Simulation summary

As measured, HgCl2 (Pnma) has an optical gap of 4.45 eV (300 K, optical absorption edge). According to DFT (PBE), mercuric chloride (HgCl₂) [Pnma] (remark: it relaxed far from the starting structure) has a computed band gap of 3.0 eV.

Measurements on TlBiS2 (R-3m) find a band gap of 0.4 eV. According to hybrid DFT (HSE06), TlBiS2 [R-3m] has a computed band gap of 1.0 eV.

When NiS (P63/mmc) is measured, the band gap is 0.15 eV (hexagonal NiAs-type, low-temperature phase, single crystal, optical reflectivity). At the PBE+U level, alpha-nickel(II) sulfide [P6₃/mmc] shows a computed band gap of 1.4 eV.

According to vdW-DF2, CuCdSe₂O₆ [P2₁/c] has a computed band gap of 0.9 eV.